{"formula": "Al₆PAs₅", "sg": "Pm, No. 6", "case": "under biaxial strain of -4.5% in the (001) plane", "xc": "PET-OMat-S (machine-learned potential)", "volume [Å³/atom]": 22}
{"formula": "Au₂PCl", "sg": "R3m, No. 160", "xc": "DFT-r2SCAN", "energy of formation [eV/atom]": 0.0}
{"formula": "NaFeAs", "sg": "P4/nmm, No. 129", "case": "+2% uniaxial strain parallel to [001]", "xc": "DFT-PBE", "remark": "doubtful", "lowest optical phonon at the zone centre (negative if imaginary) [cm⁻¹]": 137.2}
{"formula": "MgZn₃O₄", "sg": "Cm, No. 8", "case": "under biaxial strain of +4.5% in the (001) plane", "xc": "PW91", "mean electron mass [m_e]": 0.19}
{"formula": "NbW3S7Se", "sg": "Pm", "case": "-2% biaxial strain in the (001) plane", "xc": "PBE+D3(BJ)", "lattice constant a [Å]": 5.448, "lattice constant b [Å]": 3.143, "lattice constant c [Å]": 12.13, "density [g/cm³]": 7.576, "mean distance to the nearest neighbour [Å]": 2.412, "shortest distance from W to its first shell of neighbours [Å]": 2.396}
{"formula": "CdHg₃S₃Te", "sg": "Pmm2, No. 25", "xc": "rev-vdW-DF2", "density of states within about 0.2 eV of the Fermi level [states/eV per atom]": 0.420}
{"formula": "TiO2", "sg": "P63/mmc", "xc": "DFT (LDA)", "remark": "doubtful", "hole mass (harmonic mean over directions) [m_e]": 1.346, "experiment": "TiO2 (anatase, I41/amd): hole mass 0.8 m_e (298 K)"}
{"formula": "LuCoSi₃", "sg": "Cmmm, No. 65", "xc": "DFT-PBE", "net moment [μB/atom]": 0.0}
{"formula": "Bi2TeSe", "sg": "P3m1", "case": "-1% biaxial strain in the (0001) plane", "xc": "GFN1-xTB (tight binding)", "energy relative to the unstrained cell [meV/atom]": 1.094, "mean in-plane stress, positive in tension [GPa]": -0.599}
{"formula": "TaMoCuAl₅", "sg": "P4/mmm, No. 123", "case": "under biaxial strain of -3% in the (001) plane", "xc": "SevenNet-0 (machine-learned potential)", "volume [Å³/atom]": 15}
{"formula": "SrSnO₃", "sg": "Imma, No. 74", "case": "under biaxial strain of -1.5% in the (001) plane", "xc": "DFT-PBEsol", "lowest optical phonon at the zone centre (negative if imaginary) [cm⁻¹]": 88.16, "mean electronic relative permittivity": 4.369, "long-wavelength refractive index (mean over directions)": 2.090}
{"formula": "GaBN₂", "sg": "Aem2, No. 39", "xc": "rev-vdW-DF2", "mean electron mass [m_e]": 0.54}
{"formula": "Na₂PbCuBr₆", "sg": "Fm3̄m, No. 225", "xc": "DFT-r2SCAN", "energy of formation [eV/atom]": -1.1}
{"formula": "NbTa₃O₈", "sg": "P4/mmm, No. 123", "xc": "MACE-MPA-0 (machine-learned potential)", "lowest optical phonon at the zone centre (negative if imaginary) [cm⁻¹]": -170.1}
{"formula": "delta-TiH₂", "sg": "Fm3̄m, No. 225", "case": "pressure: 9 GPa", "xc": "PET-OMat-S (machine-learned potential)", "volume [Å³/atom]": 7, "experiment": "TiH2 (Fm-3m) at ambient pressure: volume 7.25 Å³/atom (diffraction)"}
{"formula": "CuAu-I ordered GaInAs2", "sg": "P-4m2", "case": "-1% biaxial strain in the (001) plane", "xc": "DFT (LDA)", "lowest optical phonon at the zone centre (negative if imaginary) [cm⁻¹]": 54.89}
{"formula": "InNa₃O₂", "sg": "Pmmm, No. 47", "xc": "DFT-r2SCAN", "volume [Å³/atom]": 17}
{"formula": "SnGePb3", "sg": "R3m", "xc": "DFT-PBEsol", "volume [Å³/atom]": 36}
{"formula": "Cr₂Te₃", "sg": "P3̄1c, No. 163", "xc": "DFT (LDA)", "remark": "doubtful: it includes the strain energy of another functional's geometry", "energy of formation [eV/atom]": 0.0}
{"formula": "MnPt₅Ni₆", "sg": "P4/mmm, No. 123", "case": "under biaxial strain of -1% in the (001) plane", "xc": "DFT-r2SCAN", "density of states within about 0.4 eV of the Fermi level [states/eV per atom]": 0.944, "spin polarisation near the Fermi level [%]": -53.29, "largest spin moment on one atom [μB]": 3.756, "energy relative to the unstrained cell [meV/atom]": 2.096, "mean in-plane stress, positive in tension [GPa]": -2.333}
{"formula": "NaCuH₂S₂", "sg": "Pccm, No. 49", "xc": "DFT-r2SCAN", "volume [Å³/atom]": 16}
{"formula": "PbZnSe₂", "sg": "P6₃mc, No. 186", "xc": "PET-MAD-S 1.6 (machine-learned potential)", "volume [Å³/atom]": 30}
{"formula": "B20 CoGe", "sg": "P2₁3, No. 198", "xc": "DFT (LDA)", "volume [Å³/atom]": 12}
{"formula": "Sn₂GeSi₃N₈", "sg": "Pm, No. 6", "case": "under biaxial strain of -1% in the (001) plane", "xc": "DFT-PBEsol", "mean electron mass [m_e]": 0.33}
{"formula": "MoPtNi", "sg": "Imm2, No. 44", "case": "-2% uniaxial strain parallel to [001]", "xc": "DFT-PBE", "density of states within about 0.2 eV of the Fermi level [states/eV per atom]": 0.678, "mean Fermi velocity [10⁵ m/s]": 4.339}
{"formula": "Fe₂CoZn", "sg": "P4/mmm, No. 123", "xc": "DFT-PBE", "elastic constant C12 [GPa]": 150.8, "elastic constant C13 [GPa]": 145.4, "elastic constant C33 [GPa]": 216.3, "elastic constant C44 [GPa]": 120.2, "largest spin moment on one atom [μB]": 2.591, "Poisson's ratio (Hill average)": 0.318}
{"formula": "GePb3", "sg": "P2/m", "xc": "DFT-r2SCAN", "volume [Å³/atom]": 29}
{"formula": "Mg₂PtPd", "sg": "Fm3̄m, No. 225", "case": "-0.5% uniaxial strain parallel to [111]", "xc": "EAM (force field)", "volume [Å³/atom]": 18}
{"formula": "K₄SbNbO₆", "sg": "P3, No. 143", "xc": "DFT-PBE", "remark": "without LO-TO splitting", "top optical phonon [cm-1]": 777}
{"formula": "hcp Cu", "sg": "P6₃/mmc, No. 194", "xc": "DFT-PBEsol", "remark": "without LO-TO splitting", "top optical phonon [cm-1]": 255}
{"formula": "SrSn₃O₄", "sg": "Cm, No. 8", "case": "same cell size and shape as BaSn₃O₄", "xc": "rev-vdW-DF2", "mean distance to the nearest neighbour [Å]": 2.177, "mean distance from the Sr site to its 5 nearest neighbours [Å]": 2.526}
{"formula": "cubic CaF₂", "case": "under biaxial strain of -1% in the (001) plane", "xc": "GW (G₀W₀@LDA)", "calculated smallest direct gap [eV]": 11.38, "experiment": "unstrained CaF2 (Fm-3m): smallest direct gap 12.1 eV (far-UV reflectance)"}